compound; symmetry; case; observed; theory; remark; result
C₂₆H₁₈Se₂; P1̄; at 2 gigapascals; C26H18Se2 (P-1) at ambient pressure: volume = 11.06 Å³/atom (292 K, diffraction); r2SCAN+D3(BJ); -; volume per atom 9.2 Å³/atom
strontium zinc fluoride (Sr₂ZnF₆); I4/mmm; -; -; PET-MAD-S 1.6 (machine-learned potential); -; volume per atom 13.6 Å³/atom
Ca-Mg-Tl-Al compound CaMgTl₂Al; I4̄m2; -; -; DFT-HSE06; -; DOS within ~0.2 eV of EF 0.209 states/eV per atom
La-Co compound LaCo; P6₃/mmc; +1% biaxial strain parallel to (0001), zero out-of-plane strain; -; PBEsol+DMFT; -; "max. long-lived d moment (PM state) 0.456 μB; maximum instantaneous local moment of a d shell 1.480 μB; quasiparticle mass enhancement factor m*/mb 1.810"
alpha-Fe; -; +2% isotropic strain within the (110) plane; -; PBEsol+DMFT; -; "max. long-lived d moment (PM state) 1.706 μB; maximum instantaneous local moment of a d shell 2.311 μB"
HfTiPt9In; I4/mmm; at 2 GPa; -; DFT-PBEsol; -; volume per atom 15.4 Å³/atom
beta-InSe; -; +2.4% shear, axes [11̄00] and [112̄0]; -; r2SCAN+D3(BJ); -; "E_strain 1.250 meV atom⁻¹; shear stress component 0.564 GPa"
thallium nickel rhodium chloride (TlNiRhCl₆); P3̄1m; -; -; DFT-HSE06; -; calculated energy band gap 1.24 eV
cadmium zinc oxide (Cd₄ZnO₅); R3m; at 4 gigapascals; Cd0.8Zn0.2O (alloy, Fm-3m): optical gap = 2.52 eV (film, Optical gap); DFT-HSE06; -; "calculated smallest direct gap 1.049 eV; median of the optical transition energies 5.060 eV"
RbKMg2BiSb; Aem2; -; -; DFT-PBEsol; doubtful; hole conductivity effective mass (directional harmonic mean) 0.450 m₀
Cr-Cu compound CrCu₅; Cm; -; -; HSEsol; -; "DOS within ~0.4 eV of EF 0.240 states/eV per atom; highest spin magnetic moment among all atomic sites 3.579 μB"
Zr2Sn; I4/mmm; -; -; DFT (LDA); -; DOS within ~0.2 eV of EF 0.728 states/eV per atom